Computed values

## orthorhombic ordered CoAs0.25Sb0.75 in No. 25, Sn replacing As (Sn_As), 1 of 4 replaced
HSE results
density of states within about 0.4 eV of the Fermi level: 0.484 states/eV per atom

## monoclinic BiCsN in No. 12
optPBE-vdW results
density of states within about 0.4 eV of the Fermi level: 0.613 states/eV per atom

## tetragonal AsCaNi2Si in No. 107
GGA-PBEsol results
density of states within about 0.4 eV of the Fermi level: 0.616 states/eV per atom

## monoclinic Ag2Au5Zn5 in No. 12, Pd replacing Au (Pd_Au) (next to 4 Ag, 2 Au and 6 Zn), 1 of 15 replaced
GGA-PBEsol results
remark: doubtful
density of states within about 0.4 eV of the Fermi level: 0.289 states/eV per atom

## Zr4PtCu in P4/mmm, neutral Cu vacancy, 24-atom cell
GGA-PBEsol results
density of states within about 0.4 eV of the Fermi level: 0.762 states/eV per atom

## rutile O2V in No. 136, Pb replacing vanadium (Pb_V), 1 of 8 replaced
GGA-PBEsol results
density of states within about 0.4 eV of the Fermi level: 0.489 states/eV per atom
spin polarisation near the Fermi level: 53.88 %
net spin moment of the cell: 6.275 μB
largest spin moment on one atom: 0.929 μB

## rhombohedral C5Hf2WZr2 in No. 160, Na replacing Hf (Na_Hf) (site 2 of 2), 1 of 6 replaced
HSE results
density of states within about 0.4 eV of the Fermi level: 0.265 states/eV per atom

## tetragonal Bi2U in No. 129
HSE results
remark: not the ground state
density of states within about 0.4 eV of the Fermi level: 0.346 states/eV per atom
spin polarisation near the Fermi level: 7.48 %
largest spin moment on one atom: 2.072 μB
lab value: ordered moment 2.1 μB (for U)

## cubic Cu4ZnZr in No. 216, neutral Zr-on-Cu antisite (Zr_Cu), calculated in a cell of 24 atoms
optPBE-vdW results
density of states within about 0.4 eV of the Fermi level: 0.513 states/eV per atom

## orthorhombic Cu2HfNi in No. 31
GGA-PBEsol results
density of states within about 0.4 eV of the Fermi level: 0.518 states/eV per atom
energy of mixing from HfNi3 and HfCu3 in the Pmmn structure: 0.855 meV/atom

## Pt12AuSb3 in P4/mmm, neutral Sb interstitial, 32-atom cell
GGA-PBEsol results
remark: doubtful: the cell's symmetry or starting geometry may have kept it from a lower structure
density of states within about 0.4 eV of the Fermi level: 0.651 states/eV per atom

## Y4P3Se in I4/mmm, neutral P vacancy (site 1 of 2), 32-atom cell
r2SCAN+SOC results
density of states within about 0.4 eV of the Fermi level: 0.250 states/eV per atom